Computed values

Q: What does PBE+D3(BJ) give for indium monotelluride (InTe) in P-6m2 (remark: without LO-TO splitting)?
A: The highest zone-center phonon frequency is 202 cm⁻¹.

Task: estimate the PBEsol result for Be4TeO7 in F-43m (at 6 GPa) (remark: without LO-TO splitting).
Answer: highest zone-center phonon frequency 990 cm⁻¹

Task: estimate the PBEsol result for boron nitride (BN) in F-43m (at 4.5 GPa) (remark: without LO-TO splitting).
Answer: highest zone-center phonon frequency 1062 cm⁻¹
As measured, BN (zinc blende (cubic), F-43m) at ambient pressure has a highest zone-centre phonon of 1056 cm⁻¹ (Raman scattering).

Q: What does r2SCAN give for Cs3RbPt2Cl12 in P-4m2 (remark: without LO-TO splitting)?
A: The highest zone-center phonon frequency is 332 cm⁻¹.

Task: estimate the PBEsol result for potassium zinc antimonide (KZnSb) in P63mc (using the KSnSb cell parameters) (remark: without LO-TO splitting).
Answer: highest zone-center phonon frequency 225 cm⁻¹

Q: What does PET-OMat-S (machine-learned potential) give for TaNbCN in P4/mmm (remark: without LO-TO splitting)?
A: The highest zone-center phonon frequency is 556 cm⁻¹.

Q: What does PET-OMAD-S (machine-learned potential) give for Pb3Ge2Sn in P3m1 (remark: without LO-TO splitting)?
A: The highest zone-center phonon frequency is 197 cm⁻¹.

Q: What does CHGNet 0.3.0 (machine-learned potential) give for cubic Li3Bi in Fm-3m (+1.2% biaxial strain in the (001) plane) (remark: without LO-TO splitting)?
A: The highest zone-center phonon frequency is 273 cm⁻¹.